hexagonal barium manganite (P6$_{3}$mc) by SCAN → formation energy -2.7 eV atom⁻¹
B2 cesium chloride by MS2 → C33 36.1 GPa, C44 8.0 GPa, C66 8.0 GPa [lab value: C44 8 GPa (CsCl structure, single crystal, 298 K, adiabatic, ultrasonic)]
A15 triniobium tin by r2SCAN0 → net magnetic moment μ 0.2 μ_B/atom
SmRh2 (Fd-3m) by optB88-vdW → V/N 18 Å3/atom [lab value: volume 17.86 Å³/atom (diffraction)]
monoclinic gallium(III) bromide (P2$_{1}$/c) by PET-MAD (a learned potential that was trained on r2SCAN), at its own relaxed structure and not DFT's → formation energy -0.9 eV atom⁻¹ [lab value: GaBr3 (phase not stated): formation enthalpy -386.6 kJ/mol (298 K)]
Cu3SbSe4 (I-42m) by rev-vdW-DF2 → C33 76.9 GPa, C44 26.6 GPa, C66 24.2 GPa
vacancy-ordered layered perovskite cesium bismuth bromide by PBEsol → V/N 38 Å3/atom [lab value: volume 38.79 Å³/atom (diffraction)]
cubic MnGa$_{4}$ (Im$\bar{3}$m) by r2SCAN+rVV10 → E$_{coh}$ 3.26 eV atom⁻¹
B19 TiPd (Pmma) by SCAN → formation energy -0.6 eV atom⁻¹
Heusler Pd$_{2}$TiSn (Fm$\bar{3}$m) by r2SCAN+rVV10 → net magnetic moment μ 0.0 μ_B/atom
K3B6O10Br (R3m) by PBEsol → cell parameter a 10.105 Å, unit-cell edge length c 8.895 Å [lab value: a = 10.125, c = 8.869 Å (296 K, diffraction)]
NZP-type RbTi$_{2}$(PO$_{4}$)$_{3}$ by revTPSS → K$_{0}$ 118 GPa [lab value: bulk modulus 104 GPa (R-3c, single crystal, high-pressure single-crystal XRD)]
L12 TmPt$_{3}$ by r2SCAN+D3 (remark: 4f moments left out) → net magnetic moment μ 0.0 μ_B/atom
hexagonal rhenium diboride by HSE06 → C33 1118 GPa, C44 292 GPa, C66 263 GPa [lab value: C33 1023 GPa (hexagonal ReB2 type, 295 K, resonant ultrasound spectroscopy), C44 269 GPa (hexagonal ReB2 type, 295 K, resonant ultrasound spectroscopy), C66 241 GPa (hexagonal ReB2 type, 295 K, resonant ultrasound spectroscopy)]
rock-salt indium monotelluride by AM05 → V/N 29 Å3/atom [lab value: volume 29.22 Å³/atom (diffraction)]
tetragonal lanthanum copper oxyselenide (P4/nmm), r2SCAN-optimized structure by HSE06 with spin-orbit coupling → calculated lowest direct bandgap 2.63 eV [lab value: band gap 2.8 eV (powder, diffuse reflectance absorption edge)]
tetragonal SrCu$_{2}$O$_{2}$ (I4$_{1}$/amd) by r2SCAN+D4 → formation energy -1.5 eV atom⁻¹
L12 FePd3 (Pm-3m) by vdW-DF-cx → V/N 14 Å3/atom
ferroelectric LN (R3c) by r2SCAN+rVV10 → E$_{coh}$ 6.22 eV atom⁻¹
trigonal rubidium hexafluorozirconate (P$\bar{3}$m1) by HSE06 (remark: the highest polar mode's) → Γ-point TO mode frequency 494 cm-1
gamma-tin(IV) nitride by HSE06, corrected for spin-orbit coupling → calculated lowest direct bandgap 1.77 eV [lab value: band gap 1.55 eV (γ, spinel)]
tetragonal cobalt antimonate (P4$_{2}$/mnm) by MS2 → formation energy -1.4 eV atom⁻¹
kesterite-type CZGS by r2SCAN0 → V/N 19 Å3/atom
olivine-type Mg$_{2}$GeSe$_{4}$ by OFR2 → calculated lowest direct bandgap 1.72 eV [lab value: band gap 2.02 eV (orthorhombic, single crystal)]
RbSc(SeO3)2 (P63mc) by RPBE → cell parameter a 5.728 Å, unit-cell edge length c 13.653 Å [lab value: a = 5.593, c = 12.233 Å (298 K, diffraction)]
tetragonal copper(II) metaarsenite (P4$_{2}$/mbc) by revTPSS → net magnetic moment μ 0.1 μ_B/atom [lab value: net moment 0.15 μB/atom (at 1.85 K, by SQUID magnetometry, on randomly oriented crystals)]
alpha-PdSn$_{2}$ by revPBE+D3 → V/N 21 Å3/atom [lab value: volume 21.37 Å³/atom (diffraction)]
perite PbBiO$_{2}$Cl by rVV10 → cell parameter a 5.714 Å, unit-cell edge length b 12.501 Å, unit-cell edge length c 5.669 Å [lab value: a = 5.627, b = 12.425, c = 5.575 Å (diffraction, on the paper's own axes)]
scacchite (manganese chloride) by HSE06+D3 (remark: D3 may have made this false; in its own antiferromagnetic order) → net magnetic moment μ 0.0 μ_B/atom
orthorhombic CsTmZnTe$_{3}$ (Cmcm) by rev-vdW-DF2 → V/N 35 Å3/atom [lab value: volume 34.86 Å³/atom (153 K, diffraction)]
CeB6 (Pm-3m) by B3LYP → formation energy -0.6 eV atom⁻¹ [lab value: formation enthalpy -351.6 kJ/mol (298 K)]
chalcopyrite silver indium diselenide by LAK → formation energy -0.6 eV atom⁻¹ [lab value: formation enthalpy -0.6265 eV/atom]